{"compound": "MnTaO₄", "space_group": "No. 65", "method": "hybrid DFT (HSE06)", "calculated lowest direct bandgap [eV]": 3.12}
{"compound": "PbYBiZrO₆", "space_group": "No. 7", "method": "hybrid DFT (HSE06)", "calculated lowest direct bandgap [eV]": 2.87}
{"compound": "Ga2O3", "space_group": "Ia-3", "method": "hybrid DFT (HSE06)", "calculated lowest direct bandgap [eV]": 4.44, "experimental value": "Ga2O3 (β, C2/m): smallest direct gap = 4.9 eV (ARPES)"}
{"compound": "HfSn3O8", "space_group": "Cmmm", "method": "hybrid DFT (HSE06)", "calculated lowest direct bandgap [eV]": 3.72, "calculated fundamental gap including spin–orbit effects [eV]": 3.72}
{"compound": "NaPbZrVO6", "space_group": "R3m", "method": "hybrid DFT (HSE06)", "calculated lowest direct bandgap [eV]": 3.16}
{"compound": "V2WO8", "space_group": "Pmmn", "method": "hybrid DFT (HSE06)", "calculated lowest direct bandgap [eV]": 2.92}
{"compound": "BaCaSn₂Te₂O₁₂", "space_group": "No. 4", "method": "hybrid DFT (HSE06)", "calculated lowest direct bandgap [eV]": 3.47}
{"compound": "CdAlAsTe", "space_group": "P3m1", "method": "hybrid DFT (HSE06)", "calculated lowest direct bandgap [eV]": 1.07, "crystal density [g/cm3]": 5.02, "energy relative to competing phases [meV atom⁻¹]": 127}
{"compound": "K₃LiBr₄", "space_group": "No. 167", "method": "hybrid DFT (HSE06)", "calculated lowest direct bandgap [eV]": 5.38}
{"compound": "BeRuNOF₅", "space_group": "No. 2", "method": "hybrid DFT (HSE06)", "calculated lowest direct bandgap [eV]": 4.30}
{"compound": "GaAlO₃", "space_group": "No. 155", "method": "hybrid DFT (HSE06)", "calculated lowest direct bandgap [eV]": 6.18, "calculated fundamental gap including spin–orbit effects [eV]": 6.02, "experimental value": "GaAlO3 (alloy, R-3c): band gap = 6.45 eV (film, XPS energy-loss onset)"}
{"compound": "Sr₂La₃Nb₃O₁₄", "space_group": "No. 4", "method": "hybrid DFT (HSE06)", "calculated lowest direct bandgap [eV]": 4.56}